DFT results

Compound & Symmetry & Method & Remark & top zone-centre optical mode [cm^-1] & measured \\
\hline
CdS & R3m & r²SCAN & without LO-TO splitting & 296 & CdS (F-43m): highest zone-centre phonon = 246 cm⁻¹ (film, 4.1 nm, 100 K, in situ resonant Raman) \\